DFT results

calcium cadmium oxide (CaCd5O6) (C2/m, No. 12), substitutional H impurity at the O site (next to 2 Ca and 4 Cd), 1 in 12 / DFT-PBE / lattice constant a 17.66 Å / lattice constant b 3.425 Å / lattice constant c 5.864 Å / mean distance from the doped site to its 6 nearest neighbours 2.471 Å / change in volume per atom 1.350 %
TaNbC2 (P-6m2) / DFT-PBEsol / lattice constant a 3.681 Å / lattice constant c 4.395 Å
ordered Cd0.6Hg0.2Zn0.2Te (Cm, No. 8) / DFT-PBEsol / lattice constant a 15.01 Å / lattice constant b 4.528 Å / lattice constant c 11.10 Å / density 6.271 g/cm³ / mean distance to the nearest neighbour 2.738 Å / β of the conventional cell 119.4 °
tantalum titanium carbide (Ta2TiC3) (P-3m1, No. 164) / DFT-PBEsol / lattice constant a 3.116 Å / lattice constant c 7.600 Å / density 11.58 g/cm³ / mean distance to the nearest neighbour 2.194 Å / shortest distance between two atoms 2.182 Å
W2Mo2S3Se5 (P3m1), Sc substituting for W (next to 6 Se), 1 in 6 / PBE+D3(BJ) / lattice constant a 3.258 Å / lattice constant c 24.86 Å / mean distance from the doped site to its 6 nearest neighbours 2.596 Å / change in volume per atom 1.327 %
hafnium ruthenium boride (HfRuB) (P-62m, No. 189) / DFT-PBEsol / lattice constant a 6.463 Å / lattice constant c 3.158 Å / density 12.66 g/cm³ / mean distance to the nearest neighbour 2.386 Å / mean distance from Ru to its 12 nearest neighbours 2.633 Å
ordered W0.5Mo0.5Pt (Pmm2, No. 25), substitutional Au impurity at the Pt site (site 1 of 2), 12.5% Au / DFT-PBEsol / lattice constant a 2.735 Å / lattice constant b 4.475 Å / lattice constant c 4.927 Å / mean distance from the doped site to its 12 nearest neighbours 2.794 Å / change in volume per atom 0.795 %
niobium tungsten sulfide (NbWS4) (P-6m2, No. 187), substitutional Mo impurity at the W site, 1 in 4 / PBE+D3(BJ) / lattice constant a 3.224 Å / lattice constant c 11.98 Å / mean distance from the doped site to its 6 nearest neighbours 2.421 Å / change in volume per atom -0.044 %
ordered Cd0.25Zn0.75S0.75Se0.25 (Cm, No. 8) / DFT-PBEsol / lattice constant a 25.79 Å / lattice constant b 3.906 Å / lattice constant c 6.781 Å
Te (P3121), Br substituting for Te, 1 in 27 / DFT-PBE (remark: doubtful: the k-mesh, or the interpolation on it, may be too coarse) / lattice constant a 4.598 Å / lattice constant c 5.806 Å / mean distance from the doped site to its 2 nearest neighbours 3.059 Å / change in volume per atom -0.249 %
Ru-Co-Ni compound RuCo2Ni2 (R-3m, No. 166), substitutional Mn impurity at the Ni site, 12.5% Mn / DFT-PBE / lattice constant a 2.565 Å / lattice constant c 30.91 Å / mean distance from the doped site to its 12 nearest neighbours 2.571 Å / change in volume per atom 0.710 %
C3N5Zr8 (Cm, No. 8), substitutional B impurity at the C site (site 2 of 3), 1 in 9 / DFT-PBEsol / lattice constant a 10.80 Å / lattice constant b 3.258 Å / lattice constant c 11.27 Å / mean distance from the doped site to its 6 nearest neighbours 2.330 Å / change in volume per atom 0.459 %
theta-Al2O3 / DFT-PBE / lattice constant a 11.93 Å / lattice constant b 2.941 Å / lattice constant c 5.671 Å / density 3.509 g/cm³ / mean distance to the nearest neighbour 1.803 Å / β of the conventional cell 104.0 ° [experimental value: a = 11.795, b = 2.91, c = 5.621 Å (powder, diffraction structure refinement, on the paper's own axes), density = 3600 kg/m³ (θ, approximate value)]
cubic elpasolite F6KRb2V, substitutional O impurity at the F site, 16.7% O / DFT-PBEsol / lattice constant a 8.754 Å / mean distance from the doped site to its nearest neighbour 1.645 Å / change in volume per atom -1.073 %
Mg2In3AlO8 (R-3m) / DFT-PBEsol / lattice constant a 6.221 Å / lattice constant c 15.04 Å / density 5.415 g/cm³ / mean distance to the nearest neighbour 2.010 Å / mean distance from Mg to its 4 nearest neighbours 2.025 Å
strontium ruthenium oxide (SrRuO3) (Imma, No. 74), substitutional N impurity at the O site (5-fold site), 1 in 18 / DFT-r2SCAN / lattice constant a 5.582 Å / lattice constant b 7.724 Å / lattice constant c 5.629 Å / mean distance from the doped site to its 2 nearest neighbours 1.783 Å / change in volume per atom 0.011 %